Experimentally, CdS (F-43m) has a highest zone-centre phonon of 246 cm⁻¹ (film, 4.1 nm, 100 K, in situ resonant Raman). According to PBE+D3, wurtzite CdS in P63mc (remark: without LO-TO splitting) has a highest phonon wavenumber at q = 0 (without LO–TO splitting) of 294 cm^-1.